First-principles data

AgZnPS4 (space group I-4, #82), As-for-P substitution, 1 in 5; M06-SX; calculated maximum bandgap in the neighbourhood of the Fermi energy: 3.228 eV; calculated energy separation between the highest filled and lowest empty states: 3.228 eV [measured: undoped AgZnPS4 (Pna21): band gap 2.76 eV (powder, optical gap)]
beta-B3Si, Cr-for-B substitution (site 2 of 4), 1 in 24; HSE06 hybrid DFT; calculated maximum bandgap in the neighbourhood of the Fermi energy: 0.983 eV; calculated energy separation between the highest filled and lowest empty states: 0.983 eV; cell spin magnetic moment: 3 μ_B; largest local magnetic moment (spin contribution): 2.656 μ_B [measured: undoped B3Si (Imma): band gap 2.0 eV (diffuse reflectance)]
MgGaNO (space group Pca21), (100) surface, 14.0 Å film; HISS; IP: 6.08 eV
Pt3CuNiAl3 (space group I4mm, #107); DFT (PBEsol); atomic volume: 13.9 A^3/atom